Calculated properties

r2SCAN+rVV10 run on Rb3Au2Cl in No. 63 finished: average volume per atom = 34.3 Å³/atom
r2SCAN run on Ca2La2BeN4 in I4/mmm finished: average volume per atom = 16.6 Å³/atom
r2SCAN+rVV10 run on TlPt2Se3 in No. 166 finished: average volume per atom = 23.8 Å³/atom
r2SCAN+U run on Fe2PdO4 in No. 141 finished: average volume per atom = 11.5 Å³/atom
r2SCAN run on monoclinic FeNbO4 in No. 13 finished: average volume per atom = 10.9 Å³/atom; vs experiment: volume 10.82 Å³/atom (diffraction)
r2SCAN run on NbO2 in No. 194 finished: average volume per atom = 12.7 Å³/atom; vs experiment: NbO2 (I41/a): volume 11.71 Å³/atom (diffraction)
r2SCAN run on K2PdF4 in No. 139 finished: average volume per atom = 17.1 Å³/atom
rev-vdW-DF2 run on LuOCl in No. 129 finished: average volume per atom = 16.0 Å³/atom
r2SCAN run on LaPb2 in I41/amd finished: average volume per atom = 31.1 Å³/atom
r2SCAN run on Zr4Ni3Rh in No. 38 finished: average volume per atom = 17.0 Å³/atom
r2SCAN+rVV10 run on BaAgTeCl in No. 129 finished: average volume per atom = 28.6 Å³/atom
PBE run on Li2Mo3S4 in No. 1 finished: average volume per atom = 16.5 Å³/atom